Calculated properties

Formula & Space group & System & Method & Remark & Result & measured \\
\hline
ZnO & F-43m & - & DFT-PBE & - & arithmetic mean of the Voigt and Reuss shear moduli 40.58 GPa; Hill-averaged Young's modulus 110.3 GPa; C$_{11}$ 157.1 GPa; C$_{12}$ 116.8 GPa; C$_{44}$ 64.63 GPa & ZnO (P63mc): Young's modulus = 127 GPa; ZnO (hexagonal, P63mc): shear modulus = 45 GPa (293 K, polycrystal average from single-crystal data) \\
MoSSe & - & sheet, +2% biaxial strain in its plane & DFT-PBE & doubtful & ionisation energy 5.03 eV & - \\
Zn$_{2}$CdMgTe$_{4}$ & Pm & (001)-plane biaxial strain: -2.25%, cell clamped out of plane & DFT-PBE & - & average distance from each atom to its closest neighbor 2.678 Å; distance from zinc to the closest atom in its first coordination shell 2.644 Å; distance from zinc to the furthest atom in its first coordination sphere 2.656 Å & - \\
ordered MnS$_{0.5}$Te$_{0.5}$ & Pm & - & DFT-PBEsol & - & distance from manganese to the furthest atom in its first coordination sphere 2.318 Å & - \\
Sn$_{2}$CSi & P2$_{1}$/m & - & DFT-PBEsol & - & ΔE$_{f}$ 0.47 eV/atom & - \\
ordered Hf$_{0.5}$Ti$_{0.5}$N & P4/mmm & [110], [001] shear strain component = +4.5% & SevenNet-0 (machine-learned potential) & - & strain energy per atom 5.425 meV atom⁻¹; shear stress τ 3.637 GPa & - \\
Pd & Fm-3m & - & DFT-PBEsol & - & V/N 14.5 Å3/atom & volume = 14.75 Å³/atom (diffraction) \\
PbSi$_{2}$N$_{4}$ & Cc & - & DFT-PBEsol & - & hole effective mass (harmonic mean over directions) 1.174 m_e & - \\